1. BiSbSe3, 2D sheet, biaxially strained in plane by +0.75%: LDA E_vac − E_CBM 5.3 eV
2. ordered Ga0.5Al0.5N (Cm), uniaxial strain ∥ [010]: +1%, transverse dimensions constant: MACE-MPA-0+D3(BJ) (machine-learned potential) strain energy 1.169 meV per atom, σ_uniaxial (tensile > 0) 3.332 GPa
3. SnSi5 (P3m1): PBE elastic stiffness constant C44 46.33 GPa, Hill-averaged Poisson ratio 0.216, Vickers hardness (empirical model) 7.857 GPa, polycrystalline longitudinal sound velocity 6.755 km s⁻¹, polycrystalline shear wave velocity 4.066 km s⁻¹, Debye temperature from elastic constants 472.2 K
4. GeSi2O6 (C2): MS2 conduction-band effective mass 0.53 mₑ
5. RuCoAl2 (Fm-3m), -0.8% uniaxial strain along [111]: PBEsol DOS near EF (about ±0.2 eV) 0.516 states/eV per atom, average Fermi velocity 4.656 10⁵ m/s, strain energy 0.836 meV per atom, σ_uniaxial (tensile > 0) -2.701 GPa
6. ordered LiTa0.5Nb0.5O3 (C2), uniaxially strained by +2.4% along [010]: PBEsol harmonic mean of the directional hole effective masses 1.450 mₑ, strain energy 3.166 meV per atom, σ_uniaxial (tensile > 0) 3.960 GPa
7. MoP (P-6m2): optB88-vdW DOS near EF (about ±0.2 eV) 0.413 states/eV per atom, average Fermi velocity 5.881 10⁵ m/s
8. TiS2 (P-3m1): r2SCAN+rVV10 frequency of the lowest Γ-point optical mode (negative values denote imaginary frequencies) 135.4 1/cm
9. TiSiC2 (P63mc): LAK (remark: doubtful) harmonic mean of the directional hole effective masses 1.748 mₑ
10. fcc La (Fm-3m): r2SCAN volume per atom 37 Å^3/atom [experiment: volume 37.03 Å³/atom (diffraction)]
11. CoGeH3 (Cmcm), pressurized to 4 GPa: rVV10 DOS near EF (about ±0.2 eV) 0.378 states/eV per atom
12. GeHf2O6 (C222): GW (G₀W₀@PBEsol) calculated minimum vertical band gap 6.585 eV
13. ordered In0.4Ga0.6P (R3m), -0.75% equibiaxial strain in (0001): GFN1-xTB (tight binding) strain energy 1.182 meV per atom, average of the two in-plane principal stresses (tension taken as positive) -1.069 GPa
14. hexagonal antiperovskite NaBa3N: r2SCAN DOS near EF (about ±0.2 eV) 0.672 states/eV per atom
15. W3ReS6Se2 (P3m1): PBE+D3(BJ) ΔEf -0.7 eV per atom
16. ScVGaAs (Pmn21): PBEsol (remark: doubtful) shortest As nearest-neighbour distance 2.555 angstrom
17. ZrCl3 (P63/mcm): LDA (remark: doubtful: the average over energy may be far from the value at the Fermi level itself, and can even change the other way) DOS near EF (about ±0.2 eV) 0.371 states/eV per atom
18. Li2TiWF12 (R-3m), +1.5% equibiaxial strain in (0001): PBE+D3(BJ) volume per atom 16 Å^3/atom
19. ordered Sr0.5Ca0.5ZrO3 (Imm2): LDA longest O–neighbour distance in the first coordination sphere 2.332 angstrom
20. CuBiOCl2 (Cmcm): MS2 (remark: doubtful: the gap is so narrow that the bands may be inverted) conduction-band effective mass 0.40 mₑ
21. CrFeCo2N4 (Cm), -1.5% equibiaxial strain in (001): r2SCAN DOS near EF (about ±0.2 eV) 0.693 states/eV per atom, strain energy 3.890 meV per atom, average of the two in-plane principal stresses (tension taken as positive) -4.034 GPa
22. NbMoN2 (P-3m1): PBEsol ΔEf -0.9 eV per atom
23. rock-salt HgS (Fm-3m), at 4 GPa: PET-OMat-S (machine-learned potential) volume per atom 21 Å^3/atom [experiment: HgS (F-43m) at ambient pressure: volume 25.05 Å³/atom (diffraction)]
24. HfTaCN (P3m1): PBEsol DOS near EF (about ±0.2 eV) 0.666 states/eV per atom, average Fermi velocity 3.232 10⁵ m/s